crystal	symmetry	case	experiment	functional	remark	result
PtSn3Se7S	Cm, #8	-	-	HSE06@PBE	-	calculated band gap 0.78 eV
tausonite (strontium titanate)	-	-	band gap 3.2 eV (powder, photoelectrochemical photocurrent spectrum)	GGA-PBE	-	calculated band gap 1.94 eV
InLuO3(100) surface	C2/m, #12	17.5 Å thin film	-	PBE+D4	-	electron affinity 4.27 eV
SnSiO4	I41md, #109	-	-	GGA-PBEsol	-	hole mass (harmonic mean over directions) 1.372 m_e; shear modulus (Hill average) 94.86 GPa; Young's modulus (Hill average) 248.2 GPa; elastic constant C11 411.6 GPa; elastic constant C12 11.53 GPa; elastic constant C13 156.3 GPa
Al6NbTa	P4/mmm, #123	Fe-for-Al substitution (Fe_Al) (next to 8 Al and 4 Ta), substituted fraction x = 1/24	-	GGA-PBE	-	substitution energy 0.96 eV
SnCs2Br3Cl3	Fmm2, #42	-	-	GGA-PBEsol	-	formation energy -1.50 eV per atom
Al4ZnCdO8	C2/m, #12	-	-	r²SCAN	-	calculated band gap 3.12 eV
TiHf3S8	P2/m, #10	neutral S-site vacancy (V_S) (site 2 of 3), supercell size: 24 atoms	-	r²SCAN+D3(BJ)	-	net spin moment of the cell 2 μB; largest spin moment on one atom 0.927 μB
GaAlAs2	R3m	-	-	r²SCAN	-	lattice constant a 4.012 Å; lattice constant c 39.28 Å
InTe (indium monotelluride)	R3m, #160	two-dimensional crystal, thickness 1 layer	-	vdW-DF-cx	-	electron affinity 3.99 eV
ZnCd2SeTe2(010) surface	Imm2, #44	8.8 Å thin film	-	LDA	doubtful: it includes the strain energy of another functional's geometry	surface energy 0.38 J/m²
In2AlPSb2	Imm2	(010) surface, 11.0 Å film	-	GGA-PBE	-	ionization potential 4.48 eV
Zn3MgO4(11-20) surface	P3m1, #156	4.9 Å thin film	-	r²SCAN+rVV10	-	electron affinity 3.66 eV
hexagonal nickel selenide	-	-	NiSe (phase not stated): formation enthalpy -14.1 kcal/mol, or -0.306 eV/atom (298 K)	GGA-PBEsol	-	formation energy -0.30 eV per atom
B19 TiAu	Pmma	(110) surface, 7.3 Å film	-	RPBE	-	density of states within about 0.2 eV of the Fermi level 1.018 states/eV per atom; spin polarisation near the Fermi level 28.99 %; largest spin moment on one atom 0.690 μB
AgIn3	I4/mmm, #139	-	-	revPBE	doubtful: it includes the strain energy of another functional's geometry	energy of mixing from In and Ag in the I4/mmm structure 40.62 meV/atom
H4FeO2Cl2	C2/m, #12	N-for-O substitution (N_O), 12.5% N doping	-	GGA-PBE	-	net spin moment of the cell 17 μB; largest spin moment on one atom 3.696 μB
scheelite-type YAsO4	I41/a	(001) surface, 8.4 Å film	-	HSE06@PBE	-	electron affinity 2.89 eV
GaIn2AsSb2	Imm2, #44	-	-	GGA-PBEsol	-	density of states within about 0.2 eV of the Fermi level 0.479 states/eV per atom
cubic diamond (carbon)	-	-	band gap 5.47 eV (diamond)	GGA-PBEsol	-	calculated widest gap near the Fermi level 4.057 eV; calculated gap between filled and empty levels 4.057 eV
MnSe (manganese selenide)	R-3m, #166	-	-	r²SCAN	-	largest spin moment on one atom 4.371 μB
In7As6Sb	R3m, #160	-	-	GGA-PBEsol	-	formation energy -0.16 eV per atom
Mo2W3(100) surface	C2/m, #12	13.0 Å thin film	-	GGA-PBE	-	mean distance to the nearest neighbour 2.647 Å; distance between the film's outermost nuclei 11.31 Å; shortest distance between two atoms 2.560 Å
Mo3TaS6Se2	Pm, #6	N-for-S substitution (N_S) (site 2 of 6), substituted fraction x = 1/12	-	r²SCAN+D3(BJ)	-	substitution energy 1.39 eV
GaScO3	R-3, #148	-	-	HSE03	doubtful: it includes the strain energy of another functional's geometry	energy of mixing from Sc2O3 and Ga2O3 in the R-3 structure 36.58 meV/atom
GaInS3(10-10) surface	R32, #155	7.4 Å thin film	-	GGA-PBEsol	-	ionization potential 6.27 eV
PtPdSTe	R3m, #160	two-dimensional crystal, 2 ML	-	optB88-vdW	-	density of states within about 0.2 eV of the Fermi level 0.593 states/eV per atom
Zn2SSe	P3m1, #156	neutral Zn-site vacancy (V_Zn) (next to 3 S and 1 Se), +1% biaxial strain in the (0001) plane, 36-atom supercell	-	GGA-PBE	-	calculated widest gap near the Fermi level 1.607 eV; calculated gap between filled and empty levels 0.000 eV
ZrSiS (zirconium silicon sulfide)	P4/nmm, #129	Ti-for-Zr substitution (Ti_Zr), -2.4% (001) epitaxial strain, dopant fraction 1/8	-	LDA	-	calculated gap between filled and empty levels 0.000 eV
TaSiAs	P4/nmm	Mn substituting for Ta, 1 in 8	-	r²SCAN	-	lattice constant a 3.500 Å; lattice constant c 7.847 Å; mean distance from the doped site to its 9 nearest neighbours 2.665 Å; change in volume per atom -0.517 %
Au2SO4 (gold(I) sulfate)	Fddd, #70	-	-	r²SCAN+rVV10	doubtful: it includes the strain energy of another functional's geometry	formation energy -0.69 eV per atom
Ti2HfCN2	Imm2	-	-	PET-MAD-S 1.6 (machine-learned potential)	-	formation energy -1.70 eV per atom